First-principles data

According to v2-sregTM, a (1 1 0)-oriented CrTaC$_{2}$ surface (P4/mmm, no. 123) (thickness t = 4.3 Å) has a density of states within about 0.2 eV of the Fermi level of 0.642 states/eV per atom.

At the HISS+SOC level, the (100) surface of Pb2SeTe (I41/amd) (6.3 Å film) shows a calculated smallest direct gap of 1.405 eV. When bulk PbSe0.5Te0.5 (alloy, Fm-3m) is measured, the band gap is 0.3 eV (300 K, optical gap).

At the GAM level, Zr$_{3}$Ni$_{4}$Ge$_{2}$Si$_{2}$ (Immm, no. 71) shows a density of states within about 0.4 eV of the Fermi level of 0.445 states/eV per atom.

According to DFT-r2SCAN, a (1 0 0)-oriented Ca$_{2}$Hf$_{3}$O$_{8}$ surface (C2/m, no. 12) (thickness t = 10.5 Å) has a mean distance to the nearest neighbour of 2.084 Å, a distance between the film's outermost nuclei of 9.109 Å and a shortest distance between two atoms of 2.035 Å.

At the DFT-r2SCAN level, a Sb atom occupying a Te lattice site ($\mathrm{Sb_{Te}}$) in RbScTe$_{2}$ (R$\bar{3}$m, no. 166) (on 1 of 14 sublattice sites) (remark: doubtful: the k-mesh, or the interpolation on it, may be too coarse) shows a substitution energy of 2.1 eV.

According to MVS, a (001) film of SrMg6La5 (about 8 Å thick ({110} on the underlying cubic axes), with Lu for the outermost La) (remark: doubtful) has a density of states within about 0.2 eV of the Fermi level of 0.812 states/eV per atom.

According to DFT-HSE06, a (1 0 0)-oriented Pt$_{5}$Cu surface (C2/m, no. 12) (thickness t = 11.6 Å) has a density of states within about 0.2 eV of the Fermi level of 0.738 states/eV per atom.

At the DFT-HSE06 level, Au8Cu (I4/mmm) shows a density of states within about 0.4 eV of the Fermi level of 0.235 states/eV per atom.

According to optPBE-vdW, neutral In on the Au site ($\mathrm{In_{Au}}$) in AuCu$_{2}$In (I$\bar{4}$m2, no. 119) (vs. pure elements, 36 atoms/cell) (remark: doubtful: it includes the strain energy of another functional's geometry) has a formation energy of 1.1 eV.

At the DFT-PBEsol level, a neutral La-site vacancy ($\mathrm{V_{La}}$) in La$_{2}$AuGa$_{7}$ (P$\bar{4}$m2, no. 115) (vs. pure elements, 30 atoms/cell) shows a formation energy of 3.7 eV.

According to r²SCAN+rVV10, a neutral Y-site vacancy ($\mathrm{V_{Y}}$) in YCu$_{2}$As$_{2}$ (P$\bar{3}$m1, no. 164) (30-atom supercell) has a density of states within about 0.4 eV of the Fermi level of 0.517 states/eV per atom.

According to vdW-DF3-opt1, a (1 0 0)-oriented magnesium selenate surface (I$\bar{4}$, no. 82) (thickness t = 5.4 Å) has an ionization energy of 8.4 eV.

According to r²SCAN+rVV10, OsClBr3 (Cc) has a lattice constant a of 7.223 Å, a lattice constant b of 14.33 Å and a lattice constant c of 6.251 Å.

At the OFR2 level, Ta$_{3}$WMo$_{2}$ (P4/mmm, no. 123) (remark: doubtful: it includes the strain energy of another functional's geometry) shows a formation energy of -0.2 eV/atom.

According to DFT-r2SCAN, neutral Se on the Te site ($\mathrm{Se_{Te}}$) (next to 1 Cd and 3 Hg) in Cd$_{2}$Hg$_{4}$Se$_{3}$Te$_{3}$ (Cm, no. 8) (vs. pure elements, 36 atoms/cell) has a formation energy of -0.2 eV.

At the DFT-PBEsol level, HfPdNiAl (P6$_{3}$mc, no. 186) (remark: without LO-TO splitting) shows a highest zone-center phonon frequency of 342 cm-1.